Simulation summary

When Ti2Si2CrC5 (P3m1) is calculated with DFT (r2SCAN), the formation energy is -0.10 eV per atom.
We ran AM05 on Sc₄Bi₃Te (Cmmm, No. 65) and found that its density of states within about 0.2 eV of the Fermi level is 0.364 states/eV per atom.
We ran DFT-PBEsol on ordered Mg₀.₅Hg₀.₅Te (Amm2, No. 38) and found that its volume is 33.9 Å³ per atom.
When Fe₅CoNi₆ (Immm, No. 71) is calculated with DFT-PBEsol, the magnetic moment is 1.53 μB per atom.
When LaCuSbS (R3̄m, No. 166) is calculated with MACE-MPA-0 (machine-learned potential), the formation energy is -1.01 eV per atom.
When TaPt₆Sn (P4/mmm, No. 123) is calculated with rSCAN, the density of states within about 0.2 eV of the Fermi level is 0.486 states/eV per atom.
We ran DFT (r2SCAN) on ScNi2 (Fd-3m) and found that its lattice constant a is 6.855 Å, its density is 6.695 g/cm³, its mean distance to the nearest neighbour is 2.563 Å, its shortest distance from Ni to its first shell of neighbours is 2.424 Å and its longest distance from Ni to its first shell of neighbours is 2.424 Å. Measurements on ScNi2 (Fd-3m) find a = 6.926 Å (diffraction).
We ran DFT-PBEsol on MnFeB₈ (P2/m, No. 10) and found that its bulk modulus is 290 GPa.